Simulation summary

When InGaPAs (space group P-4m2) is calculated with GFN1-xTB (tight binding) (remark: without LO-TO splitting), the highest zone-center phonon is 358 cm-1.
We ran MACE-MPA-0 (machine-learned potential) on Ba2 O9 Sr1 Zr3 (space group Pmm2) and found that its lowest optical phonon at the zone centre (negative if imaginary) is 51.44 cm⁻¹.
We ran PBEsol on Cd5 S1 Se4 (space group Immm) and found that its density of states within about 0.2 eV of the Fermi level is 0.295 states/eV per atom.
When CuAu-type LiBi (uniaxial strain ∥ [100]: +2.4%) is calculated with PBEsol (remark: doubtful: the k-mesh, or the interpolation on it, may be too coarse), the lattice constant c is 4.145 Å, the density is 7.768 g/cm³, the mean distance to the nearest neighbour is 3.141 Å and the shortest distance from Li to its first shell of neighbours is 3.141 Å. As measured, unstrained LiBi (CuAu (L1_0) type, room-temperature modification, P4/mmm) has a = 3.368, c = 4.256 Å (2-atom tetragonal cell). As measured, unstrained LiBi (tetragonal, P4/mmm) has a density of 7.43 g/cm³ (X-ray).
We ran rigid-ion Morse (force field) on Ge1 O8 Si1 Zr2 (space group Cmm2) (ordering with Cmm2 symmetry, 60% of pairs unlike) and found that its volume is 10.8 Å³/atom.
We ran PBE on Ge7 Sn3 (space group R3m) ((0001)-plane biaxial strain: +1.5%) and found that its strain normal to the (0001) plane is -0.697 %.
We ran PET-OMat-S (machine-learned potential) on Co3 Nb2 Ta1 (space group Cm) and found that its shear modulus (Hill average) is 33.44 GPa, its Young's modulus (Hill average) is 94.65 GPa, its Poisson's ratio (Hill average) is 0.415, its longitudinal speed of sound in a polycrystal is 4.703 km/s, its transverse speed of sound in a polycrystal is 1.790 km/s and its elastic Debye temperature is 248.4 K.
When V1 Zn3 (space group Pm3̄m) is calculated with PBE, the volume is 13.9 Å³/atom. As measured, it has a volume of 14.24 Å³/atom (diffraction).
When hexagonal Ni₂P is calculated with RPBE, the density of states within about 0.2 eV of the Fermi level is 0.637 states/eV per atom.
When Mn2AgF6 (space group P321) is calculated with PBE+U, the magnetic moment is 1.00 μB/atom.
When Sr2RuSnO6 (space group C2/m) (+1% biaxial strain in the (100) plane) is calculated with PBE, the density of states within about 0.2 eV of the Fermi level is 0.510 states/eV per atom, the spin polarisation near the Fermi level is -99.90 %, the largest spin moment on one atom is 1.399 μB, the energy relative to the unstrained cell is 2.172 meV/atom and the mean in-plane stress, positive in tension is 2.779 GPa.
When a two-dimensional crystal of Bi1 Ge1 Sb1 Te4 is calculated with PBEsol, the calculated band gap is 0.39 eV.